Calculated properties

NSbZr2 in No. 194 | DFT-r2SCAN | volume 17 Å3/atom
Ag3Al3Zn5 in No. 156 | DFT-r2SCAN | volume 16 Å3/atom
Se8S in P1, temperature: 300 | r2SCAN+rVV10 | r2SCAN Boltzmann-transport lattice thermal conductivity κl along the best-conducting direction at room temperature 2.77 W/m-K | lattice contribution to the thermal conductivity at room temperature (directional average, single isotope per element, r2SCAN + BTE) 1.37 W/m-K | four-phonon scattering rate of heat-carrying phonons normalized to their total rate at room temperature (Boltzmann equation, r2SCAN functional) 11.1 % | Λ50 at room temperature (phonon BTE, r2SCAN) 11.5 nm | κL along a at room temperature (BTE, r2SCAN) 1.86 W/m-K | κ_lat,b (300 K, BTE, r2SCAN) 1.87 W/m-K
AuTe2Y in No. 156, temperature: 900, bands: hse06, carriers: holes, doping: 19 | AMSET without the carriers' screening of phonons (r2SCAN's bands fitted to HSE06's, with spin-orbit coupling) | hole mobility at 900 K (AMSET) 28 cm2/V·s | second-best-axis μp at 900 K computed with AMSET 24 cm2/V·s | POP share of the total hole scattering rate at 900 K (pure crystal) 95 % | Fröhlich scattering rate for holes in the pristine material at 900 K 132.8 per ps | AMSET carrier mobility at a p-type doping level of 10¹⁹ cm⁻³ and T = 900 K 27 cm2/V·s | p-type conductivity at p = 10¹⁹ cm⁻³ and 900 K (AMSET) 43 S/cm
CsKSb in No. 166, (10-11)-oriented surface | DFT-r2SCAN | ionization potential (IP) 1.7 eV
CdIn in No. 123 | r2SCAN+rVV10 | density 8.08 g cm⁻³ | ΔE vs. competing phases 35 meV per atom | cohesive energy per atom 1.95 eV atom⁻¹ | electronic density of states at the Fermi level N(EF) 0.40 per eV per atom
C4Mo3Re2 in No. 160 | DFT-r2SCAN | volume 11 Å3/atom
O4PtZn2 in No. 13 | DFT-r2SCAN | net magnetic moment μ 0.0 μ_B/atom
Ag2MgO4Si in No. 82 | DFT-r2SCAN | B0 112 GPa
CdO in No. 194, temperature: 300 | Boltzmann equation in PET-MAD, on a structure that the potential relaxed and DFT didn't | proportion of lattice thermal conductivity due to interband phonon tunnelling at room temperature (Boltzmann transport, machine-learned interatomic potential) 0.66 % | 4ph share of the total scattering rate of heat-carrying phonons at room temperature (phonon BTE with an ML potential) 11.0 % | phonon mean free path at which the normalized cumulative κL reaches 0.5 (BTE with an MLFF, T = 300 K) 62.6 nm | aa component of the lattice thermal conductivity tensor at room temperature (phonon Boltzmann equation, ML interatomic potential) 13.64 W/m-K | κL along b at room temperature (BTE, MLIP) 13.64 W/m-K | lattice thermal conductivity κL in the c direction at room temperature from the phonon BTE with a machine learning interatomic potential 24.80 W/m-K
GeO2 in No. 15, temperature: 300 | Boltzmann equation in PET-MAD, on a structure that the potential relaxed and DFT didn't | orientationally averaged κph at room temperature from the BTE with MLIP force constants 4.71 W/m-K | lattice thermal conductivity along the most conductive direction at room temperature from the Boltzmann transport equation with a machine-learned potential 6.67 W/m-K | lattice contribution to the thermal conductivity at room temperature, minimized over direction (Boltzmann equation, ML interatomic potential) 3.24 W/m-K | lattice thermal conductivity anisotropy ratio κ_max/κ_min at room temperature (BTE, machine-learned potential) 2.06 | MLIP-BTE average κ_lat at room temperature with no isotope scattering 4.75 W/m-K | mean ratio of phonon linewidth to phonon frequency at room temperature from the Boltzmann equation with MLIP force constants 1.94 % [lab value: GeO2 (P42/mnm): thermal conductivity 52.9 W/(m K) (film, 1100 nm, along c, 300 K, time-domain thermoreflectance)]
CdS2Zn in No. 115 | DFT-r2SCAN | enthalpy of formation -0.9 eV atom⁻¹
PSb3Sn2Zn2 in No. 5 | r2SCAN+rVV10 | enthalpy of formation -0.1 eV atom⁻¹
HfHo2N2O2 in No. 55 | DFT-r2SCAN | enthalpy of formation -2.8 eV atom⁻¹
BiGaNaSb3 in No. 62, temperature: 600, bands: hse06, carriers: electrons, doping: 19 | perturbation theory (r2SCAN) | electronic dielectric constant supplied to AMSET 16.3
HgIn2Se4 in No. 111 | a fit to the RPA's screening (on r2SCAN's bands) | inverse screening length μ 1.18 Å⁻¹
RbSb2Zn2 in No. 139, (001)-oriented surface | DFT-r2SCAN | surface energy 0.3 J m⁻²
AlIn7O12 in No. 137 | DFT-r2SCAN | volume 13 Å3/atom
ZrNb2N in P4/nmm | DFT-r2SCAN | enthalpy of formation -1.0 eV atom⁻¹
double perovskite CdO6Sr2Te | DFT-r2SCAN | enthalpy of formation -2.2 eV atom⁻¹
B8MgSc3 in No. 191 | DFT-r2SCAN | enthalpy of formation -0.7 eV atom⁻¹
B5C5Na4 in No. 8 | isotropic Eliashberg theory in PBEsol | superconducting transition temperature from isotropic Eliashberg theory 32.9 K
half-Heusler CuMgSb | DFT-PBEsol | net magnetic moment μ 0.0 μ_B/atom
Ge3S11W4 in No. 147 | r2SCAN+rVV10 | density 6.10 g cm⁻³ | ΔE vs. competing phases 20 meV per atom | cohesive energy per atom 5.11 eV atom⁻¹
Bi2GaO5 in No. 36, wavelength: 555, thickness: 200 | DFT-r2SCAN | solar absorptivity of a planar surface 81 % | luminous transmittance in daylight (200 nm film) 14 % | width of the photon-energy range with indefinite permittivity 0.30 eV | variation of reflectance R with polarisation at 555 nm 3 points
AuInSiTe4 in No. 82 | DFT-HSE06 | calculated minimum direct energy gap 1.54 eV
antifluorite Li2Te in No. 225 | DFT-r2SCAN | enthalpy of formation -1.2 eV atom⁻¹ [lab value: formation enthalpy -85 kcal/mol, or -1.23 eV/atom (298 K)]
γ-GeMg2O4 | Slack's formula on r2SCAN's elastic constants | phonon thermal conductivity at room temperature (Slack model) 21.4 W/m-K
Be3Te4Zn in No. 215, temperature: 300 | Boltzmann equation in PET-MAD, on a structure that the potential relaxed and DFT didn't | proportion of lattice thermal conductivity due to interband phonon tunnelling at room temperature (Boltzmann transport, machine-learned interatomic potential) 0.83 % | 4ph share of the total scattering rate of heat-carrying phonons at room temperature (phonon BTE with an ML potential) 8.8 % | phonon mean free path at which the normalized cumulative κL reaches 0.5 (BTE with an MLFF, T = 300 K) 204.7 nm | aa component of the lattice thermal conductivity tensor at room temperature (phonon Boltzmann equation, ML interatomic potential) 26.73 W/m-K | κL along b at room temperature (BTE, MLIP) 26.73 W/m-K | lattice thermal conductivity κL in the c direction at room temperature from the phonon BTE with a machine learning interatomic potential 26.73 W/m-K
O3Tl2V in No. 62 | r2SCAN+U | B0 21 GPa
O12Sc4Zr3 in No. 2 | DFT-HSE06 | calculated minimum direct energy gap 5.84 eV | calculated E_gap with SO coupling 5.77 eV
Be2CoCuO4 in No. 164, temperature: 300, mass of: Co, mass: 27.0 | Boltzmann equation in r2SCAN+U, with Co's mass set to 27 | relative coherence contribution to the lattice thermal conductivity at room temperature (BTE, r2SCAN+U, mass of one element modified) 0.14 % | ratio of four-phonon to total scattering for heat-transporting modes at room temperature in an r2SCAN+U BTE calculation with the mass of one atomic species altered 6.2 % | Λ50 at room temperature (phonon BTE, r2SCAN+U, mass of one element changed) 78.5 nm | κ_lat(300 K) along the a axis from the BTE with r2SCAN+U force constants and mass substitution on one element 158.42 W/m-K | b-axis κL at room temperature (r2SCAN+U, phonon BTE, one element's mass altered) 158.42 W/m-K | c-axis lattice thermal conductivity at room temperature from the Boltzmann transport equation in r2SCAN+U with the atomic mass of one element modified 60.18 W/m-K